Calculated properties

With r2SCAN+rVV10, we obtain for tetragonal Sr₂ZnO₂I₂ [I4/mmm] a density of 5.37 g/cm³, an energy above competing phases of 18 meV/atom and a cohesive energy of 4.22 eV/atom. With GGA-PBE, we obtain for hexagonal BeB₂ [P6₃/mmc] a bulk modulus of 221 GPa. Measurements on BeB2 (P6/mmm) find a bulk modulus of 163 GPa (ceramic, contains a small amount of Be2B, sample density 2.25 g/cm3). With r²SCAN, we obtain for CuAcOS [P4/nmm] a formation energy of -2.24 eV/atom. Calculations on cubic Rb₂NiCl₆ [Fm3̄m] with r²SCAN yield an electronic permittivity by r2SCAN of 3.86. With r²SCAN, we obtain for cubic Ni₃AlB [Pm3̄m] a density of 6.63 g/cm³, an energy above competing phases of 153 meV/atom, a cohesive energy of 5.05 eV/atom and a states at Fermi level of 0.46 per eV per atom. With PBEsol, harmonic, we obtain for rhombohedral Li₂ErBiTe₄ [R3̄m] a lowest optical phonon at Γ (negative if imaginary) by PBEsol of 28 cm⁻¹, a highest phonon at Γ without the LO shift by PBEsol of 266 cm⁻¹, a lowest phonon among the waves that double the cell (negative if imaginary) by PBEsol of 19 cm⁻¹, a most imaginary phonon (negative, or 0 if there is none) by PBEsol of 0 cm⁻¹, a top of the phonon spectrum by PBEsol of 266 cm⁻¹ and a mean phonon frequency by PBEsol of 113 cm⁻¹. Calculations on InVBr3 [R-3c] with HSE yield a narrowing of the HSE06 gap on aligning the spins of 0.47 eV and a HSE06 gap with parallel spins of 2.96 eV. With rev-vdW-DF2, we obtain for tetragonal SiS₂ a formation energy of -0.67 eV/atom. When SiS2 (Ibam) is measured, the formation enthalpy is -250 kJ/mol (298 K, thermochemical tables).